Computed values

We ran DD-RSH-CAM on a neutral Bi-on-Au antisite (site 2 of 2) in AuBiO2 (C2/m) (32-atom cell) (remark: doubtful) and found that its calculated widest gap near the Fermi level is 0.773 eV. We ran PBEsol on a neutral F interstitial defect (F(i)) in LaSe2 (C2/m) (24-atom supercell) and found that its calculated widest gap near the Fermi level is 1.286 eV and its calculated gap between filled and empty levels is 0.000 eV. Experiment gives LaSe2 (P21/c) a band gap of 1.06 eV (film, optical transmission). We ran HISS on As substituting for O (As(O)) (2-fold site) in MgO6V2 (C2/m) (1 out of 36) (remark: doubtful: this method may have relaxed the cell to another structure than the given one) and found that its calculated widest gap near the Fermi level is 1.857 eV and its calculated gap between filled and empty levels is 1.857 eV. When Ga substituting for Tl in Tl2Pt2O7 (Fd-3m) (1 in 8) is calculated with HSE06, the calculated widest gap near the Fermi level is 1.997 eV and the calculated gap between filled and empty levels is 1.997 eV. When a neutral vacancy on the S sublattice (V(S)) (site 3 of 3) in orthorhombic Cu2GeMnS4 (32-atom supercell) is calculated with r2SCAN+rVV10, the calculated widest gap near the Fermi level is 0.815 eV and the calculated gap between filled and empty levels is 0.815 eV. Measurements on undoped Cu2GeMnS4 (orthorhombic wurtz-stannite, Pmn21) find a band gap of 2.21 eV (powder, diffuse reflectance UV-vis-NIR). We ran SG4 on H substituting for Li in ferroelectric LiNbO3 (R3c) (1 in 14) and found that its calculated widest gap near the Fermi level is 3.348 eV and its calculated gap between filled and empty levels is 3.348 eV. Experiment gives undoped LiNbO3 (R3c) a band gap of 4.0 eV (approximate). When HgS (P4_2/mnm) is calculated with M06-HF (remark: doubtful), the calculated widest gap near the Fermi level is 4.702 eV and the calculated gap between filled and empty levels is 4.702 eV. Experiment gives HgS (P3221) a band gap of 2.0 eV. When Sb substituting for Si (Sb(Si)) (site 1 of 2) in C2Ge2Si3Sn (C2) (1 out of 18) is calculated with HSE06, the calculated widest gap near the Fermi level is 0.842 eV and the calculated gap between filled and empty levels is 0.000 eV. We ran PBE0 on Ge2NbO8Y (I-4m2) and found that its calculated widest gap near the Fermi level is 5.291 eV and its calculated gap between filled and empty levels is 5.291 eV. We ran HSE06 on Cd substituting for Sn (Cd(Sn)) in Ruddlesden-Popper Ba2O4Sn (I4/mmm) (1 out of 5) and found that its calculated widest gap near the Fermi level is 2.991 eV, its calculated gap between filled and empty levels is 0.442 eV, its net spin moment of the cell is 2 μB and its largest spin moment on one atom is 0.337 μB. When I6KPb2Rb (R3) is calculated with sX-LDA, the calculated widest gap near the Fermi level is 2.314 eV and the calculated gap between filled and empty levels is 2.314 eV. We ran r²SCAN on Ba substituting for K (site 2 of 3) in K5F4Cl (R-3m) (1 in 15) and found that its calculated widest gap near the Fermi level is 5.346 eV and its calculated gap between filled and empty levels is 0.000 eV. We ran RS-DDH on a neutral vacancy on the Mg sublattice (V(Mg)) (site 2 of 2) in HfMg2O6Sn (R3) (40-atom supercell) and found that its calculated widest gap near the Fermi level is 4.253 eV, its calculated gap between filled and empty levels is 1.463 eV, its net spin moment of the cell is 2 μB and its largest spin moment on one atom is 0.351 μB. We ran PBE0 on Ta substituting for Ge in Cu2ZnGeTe4 (I-42m) (1 in 4) (remark: doubtful: a missing or small moment may come from starting with too little spin, or none) and found that its calculated widest gap near the Fermi level is 0.482 eV, its calculated gap between filled and empty levels is 0.000 eV, its net spin moment of the cell is 0.000 μB and its largest spin moment on one atom is 0.000 μB. When Li substituting for Mg (site 3 of 3) in Mg3ZnO4 (C2/m) (1 in 12) is calculated with HSE06, the calculated widest gap near the Fermi level is 3.193 eV, the calculated gap between filled and empty levels is 0.752 eV, the net spin moment of the cell is 1 μB and the largest spin moment on one atom is 0.508 μB. We ran mTASK on majindeite (Mg2Mo3O8) (remark: doubtful: a label or description may not fit the structure that was computed) and found that its calculated widest gap near the Fermi level is 1.311 eV and its calculated gap between filled and empty levels is 1.311 eV.